Computed values

With r²SCAN, we obtain for LaPtAs (P-6m2, #187) a lattice constant a of 4.365 Å, a lattice constant c of 4.105 Å, a density of 10.02 g/cm³ and a mean distance to the nearest neighbour of 2.764 Å.
With HISS, we obtain for Ga<sub>7</sub>P<sub>2</sub>As<sub>5</sub> (R3m, #160) a calculated band gap of 2.16 eV.
Calculations on wurtzite magnesium telluride (pressure: 3 GPa) with mBEEF yield a volume of 31.5 Å³ per atom. When MgTe (P63mc) at ambient pressure is measured, the volume is 32.42 Å³/atom (diffraction).
Calculations on Ga<sub>5</sub>N<sub>2</sub>As<sub>2</sub>Sb (R3m, #160) with PET-OMAD-S (machine-learned potential) yield a lowest optical phonon at the zone centre (negative if imaginary) of 35.65 cm⁻¹.
Calculations on Ta<sub>2</sub>GaC (R-3m, #166) with GGA-PBEsol yield a Drude plasma energy (along c) of 5.023 eV, a resistivity times mean free path, ρλ (mean over directions) of 11.34 10⁻¹⁶ Ω m², a resistivity times mean free path, ρλ (in the basal plane) of 10.79 10⁻¹⁶ Ω m², a resistivity times mean free path, ρλ (along c) of 12.63 10⁻¹⁶ Ω m², an energy relative to the R3m structure of 97.03 meV/atom and a Poisson's ratio (Hill average) of 0.332.
With r²SCAN, we obtain for Zn2CdHgSe4 (I-42m) an electron effective mass of 0.08 electron masses.
Calculations on Cu2ZnSnS4 (P-42m) (-3.6% biaxial strain in the (001) plane) with DFT-LDA yield a density of states within about 0.2 eV of the Fermi level of 0.052 states/eV per atom, an energy relative to the unstrained cell of 15.93 meV/atom and a mean in-plane stress, positive in tension of -3.855 GPa.
Calculations on Fe<sub>6</sub>Sn<sub>3</sub>Si<sub>2</sub>Ge (Immm, #71) with HSE yield a density of states within about 0.4 eV of the Fermi level of 0.178 states/eV per atom and an energy of mixing from Fe2SnGe and Fe2SnSi in the Fm-3m structure of 3.978 meV/atom.
With r²SCAN, we obtain for silver aluminum diselenide (P3m1, #156) (-1.5% uniaxial strain parallel to [1-100]) a lowest optical phonon at the zone centre (negative if imaginary) of 40.11 cm⁻¹.
Calculations on bismuth orthoniobate (C2/c, #15) (+2% biaxial strain parallel to (001), zero out-of-plane strain) with HSE yield a lowest optical phonon at the zone centre (negative if imaginary) of 18.63 cm⁻¹.
Calculations on Mg7S3SeTe3 (R3m) with PET-OMat-S (machine-learned potential) yield a bulk modulus of 42 GPa.
With HSE, we obtain for Zr<sub>4</sub>C<sub>2</sub>TeSe (P-6m2, #187) a density of states within about 0.2 eV of the Fermi level of 0.183 states/eV per atom.
With BLYP, we obtain for LiSe (Immm, #71) a volume of 21.3 Å³ per atom.
With mBEEF, we obtain for cubic cadmium(II) selenide (F-43m, #216) (-1% uniaxial strain parallel to [110]) an energy relative to the unstrained cell of 0.643 meV/atom and a uniaxial stress, positive in tension of -0.509 GPa.
Calculations on In<sub>2</sub>Ga<sub>4</sub>As<sub>3</sub>Sb<sub>3</sub> (P3m1, #156) with PET-OMat-S+D3(BJ) (machine-learned potential) yield an elastic constant C44 of 24.34 GPa, a Poisson's ratio (Hill average) of 0.277, a Vickers hardness (empirical estimate) of 4.232 GPa, a longitudinal speed of sound in a polycrystal of 4.073 km/s, a transverse speed of sound in a polycrystal of 2.261 km/s and an elastic Debye temperature of 247.7 K.
Calculations on molybdenum tetraphosphide (C2/c, #15) with GGA-PBEsol yield a density of states within about 0.2 eV of the Fermi level of 0.088 states/eV per atom.
Calculations on Heusler MnRh<sub>2</sub>Al with PET-OMat-S (machine-learned potential) yield a volume of 13.6 Å³ per atom.
Calculations on Au<sub>2</sub>Ag<sub>2</sub>Al (I4/mmm, #139) with r²SCAN yield a resistivity from phonons at 300 K (in the basal plane) of 5.958 μΩ cm, a resistivity from phonons at 300 K (along c) of 7.239 μΩ cm, an electron-phonon coupling constant λ of 0.327 and an electrons' mean free path at 300 K of 17.57 nm.
Calculations on ScZrSnN (P-6m2, #187) with SevenNet-0 (machine-learned potential) yield a lowest optical phonon at the zone centre (negative if imaginary) of 54.95 cm⁻¹.
Calculations on tin(II) oxide (P6<sub>3</sub>mc, #186) with DFT-LDA yield a volume of 17.7 Å³ per atom. In experiments on SnO (P4/nmm), the volume is 17.48 Å³/atom (diffraction).
Calculations on BaSr2Hf3O9 (P4/mmm) with MACE-MPA-0+D3(BJ) (machine-learned potential) (remark: without LO-TO splitting) yield a highest zone-center phonon of 823 cm⁻¹.
With PET-OMAD-S (machine-learned potential), we obtain for SrCa2Ga4 (Immm) (+2.4% biaxial strain in the (001) plane) an energy relative to the unstrained cell of 6.667 meV/atom and a mean in-plane stress, positive in tension of 1.706 GPa.
Calculations on K2SnHfTe3Se (Pm) with r²SCAN yield a formation energy of -1.03 eV per atom.
With GGA-PBEsol, we obtain for Ba<sub>2</sub>CuAuO<sub>4</sub> (P4/mmm, #123) (under biaxial strain of -3% in the (100) plane) a lattice constant c of 8.851 Å, a density of 7.852 g/cm³, a mean distance to the nearest neighbour of 2.106 Å, a shortest distance from Cu to its first shell of neighbours of 1.843 Å, a longest distance from Cu to its first shell of neighbours of 1.942 Å and a strain normal to the (100) plane of 2.193 %.